When Mo<sub>2</sub>N (molybdenum nitride) [R-3m, no. 166] (+0.75% uniaxial strain along [0001]) is calculated with DFT-PBEsol, the mean ε<sub>trans</sub> is -0.236 %.
We ran DFT-r2SCAN on ZrSi<sub>4</sub>GeN<sub>8</sub> [I-4, no. 82] (+1.6% biaxial strain in the (001) plane, other dimensions held) and found that its theoretical direct gap E<sub>g</sub>,dir is 2.664 eV.
We ran GW (G0W0@PBE) on β-cristobalite SiO<sub>2</sub> [I-42d, no. 122] (+0.5% biaxial strain in the (001) plane) and found that its theoretical electronic band gap is 8.82 eV. Experimentally, unstrained SiO2 (hexagonal, P3121) has a band gap of 8.9 eV (direct).
We ran PET-OMat-S (machine-learned potential) on TaVO<sub>5</sub> (tantalum vanadium oxide) [P2<sub>1</sub>/m, no. 11] (-1% uniaxial strain along [100]) and found that its atomic volume is 13.2 Å³/atom. When unstrained TaVO5 (Pnma) is measured, the volume is 16.19 Å³/atom (diffraction).
We ran PBE+D3(BJ) on Sn<sub>4</sub>GePb<sub>3</sub> [Pm, no. 6] and found that its average DOS within approximately ±0.2 eV of the Fermi level is 0.205 states/eV per atom.
When In<sub>3</sub>P<sub>2</sub>As [C222<sub>1</sub>, no. 20] is calculated with DFT (LDA) (remark: doubtful: it includes the strain energy of another functional's geometry), the formation energy from the elements is -0.19 eV/atom.
When Li<sub>4</sub>WO<sub>4</sub> (lithium tungsten oxide) [I4/m, no. 87] is calculated with MACE-MPA-0 (machine-learned potential) (remark: doubtful: it relaxed to a cell whose proportions differ from the given one's by over 8%), the C44 is 38.60 GPa, the Poisson's ratio from the Hill-averaged bulk and shear moduli is 0.263, the longitudinal sound velocity v<sub>l</sub> (polycrystalline) is 5.551 km/s, the speed of sound (shear waves, polycrystal) is 3.150 km/s and the Debye temperature from elastic constants is 461.4 K.
When InGaAlP<sub>3</sub> (indium gallium aluminum phosphide) [P3m1, no. 156] is calculated with HSEsol, the theoretical direct gap E<sub>g</sub>,dir is 1.934 eV.
We ran DFT-PBEsol on CdZnO<sub>2</sub> (cadmium zinc oxide) [P3m1, no. 156] and found that its formation energy from the elements is -1.21 eV/atom.
When V<sub>2</sub>SeO<sub>4</sub>F<sub>2</sub> [Imma, no. 74] is calculated with PBE+U, the atomic volume is 14.6 Å³/atom.
We ran DFT-PBE on monoclinic HfO<sub>2</sub> [P2<sub>1</sub>/c, no. 14] and found that its theoretical direct gap E<sub>g</sub>,dir is 4.032 eV. In experiments on it, the smallest direct gap is 5.61 eV (monoclinic, powder, 300 K, diffuse reflectance).
We ran LAK on KLaHfTiO6 [F-43m] and found that its theoretical electronic band gap is 2.99 eV.
We ran DFT (LDA) on α-quartz GeO2 [P3221] and found that its C33 is 128.4 GPa and its C44 is 25.33 GPa. Experiment gives it a C33 of 118.8 GPa (single crystal, Brillouin scattering) and a C44 of 37 GPa (single crystal, Brillouin scattering).
When zincblende AlAs (-1.5% biaxial strain in the (001) plane) is calculated with DFT-PBE, the theoretical electronic band gap is 1.38 eV. In experiments on unstrained AlAs (F-43m), the band gap is 2.16 eV (approximate).
We ran PBE+D3(BJ) on Al<sub>2</sub>SbAs [Pmn2<sub>1</sub>, no. 31] and found that its theoretical electronic band gap is 0.86 eV.
We ran CHGNet 0.3.0 (machine-learned potential) on beta-MoGe<sub>2</sub> [I4/mmm, no. 139] (+0.5% biaxial strain in the (001) plane) (remark: without LO-TO splitting) and found that its highest phonon wavenumber at q = 0 (without LO–TO splitting) is 176 cm⁻¹.
When TiTaNbN3 [Imm2] is calculated with SevenNet-0 (machine-learned potential), the formation energy from the elements is -1.24 eV/atom.
When Hf<sub>2</sub>WMoN<sub>4</sub> (hafnium tungsten molybdenum nitride) [C2/m, no. 12] (at 3 GPa) is calculated with PET-OMAD-S (machine-learned potential), the atomic volume is 10.6 Å³/atom.
We ran BLYP on NaLaTi<sub>2</sub>O<sub>6</sub> (sodium lanthanum titanium oxide) [I-42m, no. 121] and found that its theoretical direct gap E<sub>g</sub>,dir is 1.966 eV.
When TaPt7Si8 [Pm] is calculated with SCAN, the average DOS within approximately ±0.4 eV of the Fermi level is 0.285 states/eV per atom.
We ran SCAN on HfTiCr<sub>2</sub>N<sub>4</sub> (hafnium titanium chromium nitride) [P2/m, no. 10] (on the lattice of HfTiV2N4) (remark: doubtful) and found that its net magnetic moment μ is 0.50 μ_B/atom.
When CrCS [Pmn2<sub>1</sub>, no. 31] (-1.5% uniaxial strain along [001], other dimensions held) is calculated with DFT-r2SCAN, the average DOS within approximately ±0.2 eV of the Fermi level is 0.575 states/eV per atom.
When BaGaBO<sub>3</sub>Cl<sub>2</sub> [P6<sub>3</sub>/m, no. 176] is calculated with HSE06@PBE, the theoretical electronic band gap is 5.87 eV.
When PbCaFeNbO<sub>6</sub> [F-43m, no. 216] is calculated with WC, the average DOS within approximately ±0.2 eV of the Fermi level is 0.414 states/eV per atom, the spin polarization near the Fermi level is -98.43 % and the largest single-site spin moment (m<sub>max</sub>) is 0.953 Bohr magnetons.
When Ga<sub>4</sub>PSb<sub>3</sub> [Pmm2, no. 25] (on the lattice of In4PSb3) is calculated with DFT-PBEsol, the nearest-neighbor distance averaged over all atoms is 2.672 Å and the Ga-site bond length averaged over the 4 nearest neighbours is 2.757 Å.
When ScTlS<sub>2</sub> (scandium thallium sulfide) [P6<sub>3</sub>/mmc, no. 194] is calculated with PW91, the directionally averaged hole effective mass (harmonic mean) is 0.340 m_e.
We ran DFT (LDA) on Ag<sub>2</sub>TaNbO<sub>6</sub> (silver tantalum niobium oxide) [Amm2, no. 38] and found that its directionally averaged hole effective mass (harmonic mean) is 1.024 m_e.
We ran B3LYP on SnCSi<sub>6</sub> [P-42m, no. 111] (+2.25% uniaxial strain along [001], other dimensions held) (remark: doubtful: the k-points may have missed a band edge, or a crossing of bands) and found that its theoretical electronic band gap is 0.74 eV.
When NaAgNiO<sub>2</sub> (sodium silver nickel oxide) [Cmc2<sub>1</sub>, no. 36] is calculated with DFT-r2SCAN, the theoretical lowest unoccupied minus highest occupied band energy on the Brillouin-zone sampling grid (can exceed the band gap, 0 if smaller than 0.1 eV) is 0.82 eV.
When NaFeO<sub>2</sub> (sodium iron oxide) [R-3m, no. 166] is calculated with HSE03 (remark: doubtful: the run may have ended in a false, metastable or unconverged electronic or spin state), the net magnetic moment μ is 0.25 μ_B/atom.
When a 2D slab of CoIrCl<sub>6</sub> (cobalt iridium chloride) (+2.25% biaxial strain in its plane) is calculated with DFT-PBE, the elastic strain energy is 6.843 meV atom⁻¹ and the average in-plane stress (tensile positive) is 1.305 N/m.
When Na<sub>3</sub>LiFe<sub>4</sub>Se<sub>8</sub> (sodium lithium iron selenide) [P1, no. 1] is calculated with DFT-HSE06, the net magnetic moment μ is 0.00 μ_B/atom.